First-principles data

With PBE, we obtain for ZrGeO4 in I-4m2 an elastic stiffness coefficient c13 of 121.3 GPa, an elastic stiffness coefficient c33 of 230.9 GPa, an elastic stiffness coefficient c44 of 37.53 GPa, a Hill-averaged Poisson ratio of 0.356, an aggregate compressional wave velocity VP of 6.841 km s⁻¹ and a polycrystalline shear wave velocity of 3.231 km s⁻¹. With PBE+D3(BJ), we obtain for Bi2SbTe3 in P3m1 (-1% biaxial strain in the (0001) plane) an E(ε) − E(0) of 1.367 meV atom⁻¹ and an average of the two in-plane principal stresses (tension taken as positive) of -0.675 GPa. With HSE06, we obtain for a two-dimensional crystal of Ge2SSe a calculated E_gap of 1.51 eV. Calculations on Mn4AuZn3 in P4/mmm (+1% axial strain along [100] at fixed cross-section) with PBE yield a mean NN distance of 2.655 Å, a shortest Mn–X distance (X in the first shell) of 2.628 Å and a maximum distance from Mn to its first-shell neighbors of 3.353 Å. Calculations on Mg3Cd3Sb4 in P-42m (at a pressure of 3 GPa) with PBE yield a volume of 29.1 Å³/atom. With CHGNet 0.3.0 (machine-learned potential), we obtain for wurtzite GaP in P63mc a volume of 20.8 Å³/atom. As measured, GaP (F-43m) has a volume of 20.24 Å³/atom (diffraction). Calculations on Be2C in Fm-3m with PBE yield a calculated E_gap of 1.16 eV. With PBE, we obtain for NiBr2 in P-3m1 (at a pressure of 3 GPa) a magnetization M of 0.67 μB per atom. With MACE-MPA-0 (machine-learned potential), we obtain for BeZnTe2 in P3m1 a lowest ω_opt(Γ) (< 0 if imaginary) of 54.83 cm-1. With LAK, we obtain for Sc4AsN3 in Cm an effective mass of electrons of 0.92 mₑ. With LAK, we obtain for MoTaC2 in P-3m1 a volume of 11.4 Å³/atom. With PBEsol, we obtain for PbMgSe2 in R-3m (at 1 GPa) a calculated direct gap Eg,dir of 0.818 eV. Calculations on ZrCl4 in P2/c (under biaxial strain of -2.4% in the (010) plane) with PBE+D3(BJ) yield a low-frequency dielectric constant of 6.2. Calculations on SnSi5 in P3m1 (constrained to the GeSi5 lattice) with revTPSS yield a DOS within ~0.2 eV of EF of 0.123 states/eV per atom. Calculations on KAu3S2 in C2/m with PBE yield a shortest K–X distance (X in the first shell) of 3.249 Å and a maximum distance from K to its first-shell neighbors of 3.575 Å. Calculations on LaScTaNbO8 in P2 (constrained to the LaLuTaNbO8 lattice) with r2SCAN yield a calculated direct gap Eg,dir of 4.026 eV. With LDA, we obtain for WMoO4 in P21/c (remark: doubtful: it includes the strain energy of another functional's geometry) a formation energy per atom of -2.28 eV per atom. Calculations on Ca2SrZr3O9 in P4/mmm with rigid-ion Morse (force field) yield a volume of 14.1 Å³/atom. With PBE+SOC, we obtain for Sn3Al in P4/mmm a DOS within ~0.2 eV of EF of 0.529 states/eV per atom. With PET-OMAD-S (machine-learned potential), we obtain for Sn2GePb in Pm a formation energy per atom of 0.13 eV per atom. Calculations on cubic PbZrO3 with PBEsol yield a ρ_calc of 8.101 g/cm³, a mean NN distance of 2.242 Å, a cell parameter a of 4.141 Å and an avg. NN distance at the Pb site (12 neighbors) of 2.928 Å. In experiments on it, the density is 7.9826 g/cm³ (cubic perovskite, 520 K, X-ray density from lattice constant) and a = 4.15 Å (cubic, 573 K). Calculations on rock-salt InN with PBEsol yield a volume of 12.8 Å³/atom. Experiment gives InN (P63mc) a volume of 15.39 Å³/atom (diffraction). Calculations on Pb3Zr2TiO9 in Pm (under biaxial strain of +0.8% in the (010) plane) with r2SCAN yield a calculated direct gap Eg,dir of 3.183 eV. With PBE, we obtain for NdCoCu4In in Pnma a cell parameter a of 8.407 Å, a b-axis lattice constant of 4.997 Å and a unit-cell parameter c of 10.62 Å. Calculations on Hf2TaNb2C5 in C2/m (shear strain of +1.12% between the [100] and [010] directions) with PET-OMat-S (machine-learned potential) yield an E(ε) − E(0) of 0.994 meV atom⁻¹ and a stress in shear of 2.420 GPa. With GW (G0W0 from PBEsol), we obtain for TiPtSi in F-43m (+0.5% uniaxial strain parallel to [001]) a calculated direct gap Eg,dir of 2.276 eV. Calculations on Sr5Cr2VO10 in I4mm with r2SCAN yield a magnetization M of 0.10 μB per atom. With PBE, we obtain for antifluorite K2Te a Hill-averaged Poisson ratio of 0.275, an aggregate compressional wave velocity VP of 2.985 km s⁻¹, a polycrystalline shear wave velocity of 1.662 km s⁻¹ and a Debye characteristic temperature from elastic data of 153.1 K. With PBEsol, we obtain for Sr2BiNbO6 in Pmm2 a maximum distance from Sr to its first-shell neighbors of 2.502 Å. Calculations on BaPbSn2O6 in P42/mcm with SevenNet-0 (machine-learned potential) yield a maximum zone-centre vibrational frequency of the computational cell of 705.5 cm-1 and a relative energy vs. I-42m ordering of 8.442 meV atom⁻¹. With r2SCAN, we obtain for Cr2FeCoO6 in R3 (under biaxial strain of +1% in the (11-20) plane) a magnetization M of 1.10 μB per atom. With optB86b-vdW, we obtain for NbWSSe3 in P3m1 a DOS within ~0.2 eV of EF of 0.490 states/eV per atom.